Benchmark for K3Ta2AsS11 (Cc)

Band gap
- calculated, r²SCAN+rVV10: 2.09 eV
- calculated, r²SCAN-L: 1.98 eV
- calculated, HSEsol: 2.73 eV
- calculated, evGW0, on the r²SCAN structure: 3.55 eV
- calculated, PBE0: 3.54 eV
- calculated, rev-vdW-DF2: 1.76 eV
- calculated, GGA-PBE: 1.85 eV
- calculated, r²SCAN+D4: 2.12 eV
- calculated, HSE: 2.82 eV
- calculated, GGA-PBEsol: 1.75 eV
- calculated, G0W0 from HSE06, on the r²SCAN structure: 3.57 eV
- calculated, DD-r²SCANH with spin-orbit coupling, on the r²SCAN structure: 3.36 eV
- calculated, mTASK, on the r²SCAN structure: 2.81 eV
- calculated, r²SCAN: 2.13 eV
- expt.: 2.21 eV (optical gap, powder, electronic absorption spectroscopy)

Volume
- calculated, r²SCANh: 25.49 Å³/atom
- calculated, optB86b-vdW: 24.25 Å³/atom
- calculated, rev-vdW-DF2: 24.35 Å³/atom
- calculated, LDA: 22.51 Å³/atom
- calculated, r²SCAN+D3: 24.31 Å³/atom
- calculated, GGA-PBE: 26.78 Å³/atom
- calculated, GGA-PBEsol: 24.26 Å³/atom
- calculated, MS2: 25.57 Å³/atom
- calculated, r²SCAN: 25.49 Å³/atom
- calculated, HSE: 26.36 Å³/atom
- calculated, PBE+D3: 23.92 Å³/atom
- calculated, PBE0: 26.34 Å³/atom
- calculated, revTPSS: 25.69 Å³/atom
- calculated, revPBE+D3: 23.4 Å³/atom
- expt.: 24.22 Å³/atom (100 K, diffraction)